Simulation summary

- Pr3CdC (praseodymium cadmium carbide) (space group Pm-3m, #221), lattice parameters set to Pr3AlC values: PBE+U electronic density of states near the Fermi level (within about 0.2 eV) 0.952 states/eV per atom, spin polarisation of the electronic states near the Fermi level -1.44 %, largest single-site spin moment (m_max) 1.991 μ_B
- CrZn3As2Cl2 (space group Cmm2, #35): PW91 total magnetic moment per atom 0.50 Bohr magnetons per atom
- GaB3P4 (space group P-43m, #215): AM05 volume 13.7 A^3/atom
- alpha-cristobalite silicon(IV) oxide (space group P43212, #96), ε_[110] = -1%, uniaxial: GGA-PBE volume 15.0 A^3/atom [experiment: unstrained SiO2 (P41212): volume 14.27 Å³/atom (296 K, diffraction)]